DFT results

compound  symmetry  case  functional  remark  computed smallest direct gap [eV]  lab value
SiGe3  P3m1  -  SCAN  doubtful: the gap is so narrow that the bands may be crossed or inverted  0.082  -
GaSb (gallium(III) antimonide)  -  [110] axis strained uniaxially by +3%  B3LYP  -  0.625  unstrained GaSb (F-43m): band gap = 0.73 eV (298 K)
cubic hafnium dioxide  -  -  HSE06@PBE  -  5.642  HfO2 (phase not stated): smallest direct gap = 5.9 eV
Ga5Al3As8  P3m1  ordering with P3m1 symmetry, 12% of pairs unlike  DFT (LDA)  -  0.393  -
Ga3PAs2  P3m1  -  DFT-PBEsol  -  0.669  -
1T-hafnium(IV) selenide  -  -  GW (G0W0 from LDA)  -  2.090  smallest direct gap = 2.02 eV (1T, reflectivity)
LaBiAl2O6  P4/mmm  using the LaYAl2O6 cell parameters  DFT-PBEsol  -  3.221  -
beta-trisilicon tetranitride  -  relaxed from P63  HSE03  -  5.725  Si3N4 (c (cubic), Fd-3m): band gap = 4.8 eV
InAl7N8  Pm  using the GaAl7N8 cell parameters  HSE06@PBE  -  4.353  -
BiSbS3  C2  -  r2SCAN+D4  -  1.698  -
Tl3GeF7  P4/mbm  (001) in-plane biaxial strain of -0.8%  DFT (LDA)  -  3.346  -
SnZnO2  P4mm  -  rev-vdW-DF2  -  1.922  -